## EuMg2Bi2 [P-3m1], +1.6% biaxial strain in the (0001) plane
MACE-MPA-0 (machine-learned potential) results
volume: 32.1 Å³/atom
measured: unstrained EuMg2Bi2 (P-3m1): volume = 30.90 Å³/atom (173 K, diffraction)

## InGa5N6 [Cm, monoclinic]
GGA-PBEsol results
volume: 12.0 Å³/atom

## zinc-blende NbN [F-43m]
GGA-PBE results
volume: 13.5 Å³/atom
measured: NbN (Fm-3m): volume = 10.50 Å³/atom (diffraction)

## CsB2VO6 [Pmn21]
PBE+U results
volume: 15.7 Å³/atom

## SrScGaO4 [I4mm]
GGA-PBE results
volume: 12.7 Å³/atom

## Cr2ZrN3 [P-3m1, trigonal]
GGA-PBEsol results
volume: 9.6 Å³/atom

## AlGaP2 [R3m, rhombohedral]
GFN1-xTB (tight binding) results
volume: 21.9 Å³/atom

## Mg2HfSiO6 [Cc]
MACE-MPA-0 (machine-learned potential) results
volume: 11.6 Å³/atom

## LuMg2 [P6_3/mmc, hexagonal]
WC results
volume: 24.5 Å³/atom

## ZrSiC2 [P6_3mc, hexagonal]
r2SCAN+rVV10 results
volume: 13.3 Å³/atom

## tetragonal tungstic oxide [P4/ncc, tetragonal], +2.4% biaxial strain in the (001) plane
MACE-MPA-0 (machine-learned potential) results
remark: doubtful
volume: 14.9 Å³/atom
measured: unstrained WO3 (P4/ncc): volume = 13.74 Å³/atom (diffraction)

## SnC3Si [R3m, rhombohedral], at 8 GPa
LDA results
volume: 11.1 Å³/atom